Computed values

ordered Ge₀.₇₅Si₀.₂₅O₂ in P2, under biaxial strain of -1% in the (001) plane; rigid-ion Morse (force field); volume: 9.0 Å³ per atom
ordered CdS₀.₅Se₀.₅ in P3m1; DFT (PBE); volume: 27.7 Å³ per atom
O₈Si₃Ti in Immm; r2SCAN meta-GGA; volume: 8.5 Å³ per atom
NiPtSi in F-43m, at 10 GPa; r2SCAN meta-GGA; volume: 13.7 Å³ per atom
cadmium monoxide (CdO) in Fm-3m; DFT (PBE); volume: 13.7 Å³ per atom; vs expt.: volume 12.95 Å³/atom (diffraction)
ScNi5 in P6/mmm; DFT (PBEsol); volume: 12.3 Å³ per atom; vs expt.: volume 12.34 Å³/atom (diffraction)
Cd₂HgS₃ in P3m1; DFT (PBEsol); volume: 25.1 Å³ per atom
ZrPtSi in F-43m, -1% biaxial strain in the (001) plane; DFT-LDA; volume: 18.3 Å³ per atom; vs expt.: unstrained ZrPtSi (Pnma): volume 16.17 Å³/atom (295 K, diffraction)
tetragonal perovskite lead(II) titanate; PET-OMat-S (machine-learned potential); volume: 14.0 Å³ per atom; vs expt.: volume 12.67 Å³/atom (158 K, diffraction)
AsNaZn in P4/nmm; SevenNet-l3i5 (machine-learned potential); volume: 20.9 Å³ per atom
AgAuB₄C₄ in P2/m; DFT (PBE); volume: 11.8 Å³ per atom
Sc5Al2N7 in R-3m, +1.5% uniaxial strain along [11-20]; DFT (PBE); volume: 10.7 Å³ per atom
MnFe3 in P2/m; DFT (PBE); volume: 11.2 Å³ per atom
Fe₂MnNi₉ in P-3m1, uniaxially strained by +1.5% along [1-100]; DFT (PBEsol); volume: 10.8 Å³ per atom
RuNb2N3 in P-62m; DFT (PBEsol); volume: 10.4 Å³ per atom
ordered Mg₀.₅Zn₀.₅GeO₃ in R3, under biaxial strain of -2% in the (0001) plane; rigid-ion Morse (force field); volume: 9.5 Å³ per atom
alpha-NiS in P63/mmc, -1% biaxial strain in the (0001) plane; rSCAN; volume: 12.9 Å³ per atom; vs expt.: unstrained NiS (P63/mmc): volume 13.60 Å³/atom (diffraction)
copper aluminum dioxide (CuAlO₂) in P3m1; r2SCAN meta-GGA; volume: 11.0 Å³ per atom; vs expt.: CuAlO2 (R-3m): volume 10.04 Å³/atom (diffraction)
GeO₂SeTi in Pmm2; revTPSS; volume: 15.5 Å³ per atom
B2 CoFe; DFT (PBE); volume: 11.6 Å³ per atom; vs expt.: volume 11.66 Å³/atom (diffraction)
InO₃Sc in R3c; PET-MAD-S 1.6 (machine-learned potential); volume: 12.2 Å³ per atom
B₃N₄Sc in P-43m; rSCAN; volume: 7.8 Å³ per atom
Ga₇Te₁₀ in R32, at 8 GPa; DFT (PBEsol); volume: 25.7 Å³ per atom; vs expt.: Ga7Te10 (R32) at ambient pressure: volume 31.10 Å³/atom (diffraction)
HfNiSi₂ in Pmma; r2SCAN meta-GGA; volume: 14.9 Å³ per atom
ordered PbZr₀.₅Ti₀.₅O₃ in P4mm, under biaxial strain of +2.4% in the (001) plane; DFT (PBEsol); volume: 13.6 Å³ per atom
GeO₈Si₂Zr in C2/m, at 6 GPa; rigid-ion Morse (force field); volume: 9.5 Å³ per atom
SrCu2Sb2 in P4/nmm, +1% biaxial strain in the (001) plane; DFT (PBEsol); volume: 22.0 Å³ per atom
elemental ruthenium (Ru); GFN1-xTB (tight binding); volume: 14.1 Å³ per atom; vs expt.: volume 13.55 Å³/atom (diffraction)
DyNiGe2 in Immm; DFT (PBE); volume: 17.7 Å³ per atom; vs expt.: volume 18.22 Å³/atom (293 K, diffraction)
LaY in P-6m2, at 4 GPa; DFT (PBE); volume: 32.3 Å³ per atom
TiWCr2C2 in P4mm, -0.75% uniaxial strain along [110]; DFT (PBEsol); volume: 10.6 Å³ per atom
CSi₅Sn₂ in Cmm2; DFT (PBEsol); volume: 20.2 Å³ per atom